hybrid DFT (HSE06) run on MgAgKF4 (I4mm) finished: calculated Eg (direct) = 5.21 eV, calculated band gap with SOC = 4.57 eV
hybrid DFT (HSE06) run on C3H6AgClN4 (Pnma) finished: calculated Eg (direct) = 3.73 eV, calculated band gap with SOC = 3.64 eV
hybrid DFT (HSE06) run on LiGeSe2 (P-1) finished: calculated Eg (direct) = 2.12 eV, calculated band gap with SOC = 2.05 eV [experiment: band gap = 2.08 eV (UV-visible-NIR diffuse reflectance)]
DFT (r2SCAN) run on TcAc2LiO6 (P21/c) finished: calculated Eg (direct) = 0.33 eV, calculated band gap with SOC = 0.27 eV
r2SCAN+U+rVV10 run on Ti2LiCl6 (C2/m) finished: calculated Eg (direct) = 0.78 eV
DFT (r2SCAN) run on Ir3Ca2O8 (C2/m) finished: calculated Eg (direct) = 0.38 eV
hybrid DFT (HSE06) run on ScCdCsSe3 (P21/m) finished: calculated Eg (direct) = 2.68 eV, calculated band gap with SOC = 2.56 eV, calculated SOC-corrected minimum direct gap = 2.56 eV
hybrid DFT (HSE06) run on Ca2NiRhO6 (P21/c) finished: calculated Eg (direct) = 1.09 eV
hybrid DFT (HSE06) run on Ba4RhO6 (R-3c) finished: calculated Eg (direct) = 1.51 eV
hybrid DFT (HSE06) run on AuO2F (C2221) finished: calculated Eg (direct) = 2.25 eV, calculated band gap with SOC = 1.82 eV, calculated SOC-corrected minimum direct gap = 2.17 eV
hybrid DFT (HSE06) run on rock-salt ytterbium monosulfide finished: calculated Eg (direct) = 0.88 eV, calculated band gap with SOC = 0.09 eV, calculated SOC-corrected minimum direct gap = 0.28 eV [experiment: band gap = 1.3 eV]
hybrid DFT (HSE06) run on Cr3Bi2O8 (P63mc) finished: calculated Eg (direct) = 0.33 eV
hybrid DFT (HSE06) run on PuCa2NaTe4 (P2/m) finished: calculated Eg (direct) = 1.53 eV
hybrid DFT (HSE06) run on YAsS3 (Ama2) finished: calculated Eg (direct) = 2.33 eV, calculated band gap with SOC = 2.33 eV
hybrid DFT (HSE06) run on La2RaH8 (Immm) finished: calculated Eg (direct) = 2.93 eV, calculated band gap with SOC = 2.47 eV, calculated SOC-corrected minimum direct gap = 2.93 eV
hybrid DFT (HSE06) run on Sr4PtZr3O12 (P-1) finished: calculated Eg (direct) = 3.55 eV, calculated band gap with SOC = 3.36 eV, calculated SOC-corrected minimum direct gap = 3.55 eV
r2SCAN+rVV10 run on NH4CaBr3 (P21) finished: calculated Eg (direct) = 5.04 eV
hybrid DFT (HSE06) run on CuK3P2S7 (P21/c) finished: calculated Eg (direct) = 3.48 eV, calculated band gap with SOC = 3.42 eV
hybrid DFT (HSE06) run on monoclinic samarium niobate (remark: 4f levels left out) finished: calculated Eg (direct) = 5.35 eV [experiment: band gap = 4.95 eV (monoclinic fergusonite, powder, UV-vis diffuse reflectance)]
hybrid DFT (HSE06) run on Cs2CaPuCl6 (Fm-3m) finished: calculated Eg (direct) = 1.55 eV
DFT (r2SCAN) run on WTlSbO6 (Ima2) finished: calculated Eg (direct) = 3.60 eV, calculated band gap with SOC = 3.35 eV
hybrid DFT (HSE06) run on Ra3SrSe4 (Cmmm) finished: calculated Eg (direct) = 2.98 eV, calculated band gap with SOC = 2.73 eV, calculated SOC-corrected minimum direct gap = 2.73 eV
r2SCAN+rVV10 run on ZrCuKTe3 (P21/m) finished: calculated Eg (direct) = 0.17 eV, calculated band gap with SOC = 0.00 eV
hybrid DFT (HSE06) run on CsHoHgTe3 (Cmcm) (remark: 4f levels left out) finished: calculated Eg (direct) = 1.70 eV, calculated band gap with SOC = 1.47 eV, calculated SOC-corrected minimum direct gap = 1.47 eV
hybrid DFT (HSE06) run on AgBi3O10P2 (P1) finished: calculated Eg (direct) = 3.89 eV, calculated band gap with SOC = 3.23 eV, calculated SOC-corrected minimum direct gap = 3.44 eV
hybrid DFT (HSE06) run on Sn(SO4)2 (tin(IV) sulfate) (P21/c) finished: calculated Eg (direct) = 4.97 eV, calculated band gap with SOC = 4.91 eV, calculated SOC-corrected minimum direct gap = 4.97 eV
hybrid DFT (HSE06) run on C13H11ClO3 (P21) finished: calculated Eg (direct) = 3.35 eV, calculated band gap with SOC = 3.15 eV
hybrid DFT (HSE06) run on YSrON (Pbcm) finished: calculated Eg (direct) = 2.29 eV, calculated band gap with SOC = 2.29 eV
hybrid DFT (HSE06) run on C13H14MnNO3 (C2) finished: calculated Eg (direct) = 5.09 eV, calculated band gap with SOC = 5.07 eV
r2SCAN+rVV10 run on AuHgRbSe2 (P2/c) finished: calculated Eg (direct) = 1.93 eV, calculated band gap with SOC = 1.39 eV
hybrid DFT (HSE06) run on Cd2BiRb3O6 (C2/m) finished: calculated Eg (direct) = 2.64 eV, calculated band gap with SOC = 2.51 eV, calculated SOC-corrected minimum direct gap = 2.66 eV
hybrid DFT (HSE06) run on ThCaRb2Te4 (P2/m) finished: calculated Eg (direct) = 1.97 eV, calculated band gap with SOC = 1.72 eV, calculated SOC-corrected minimum direct gap = 1.72 eV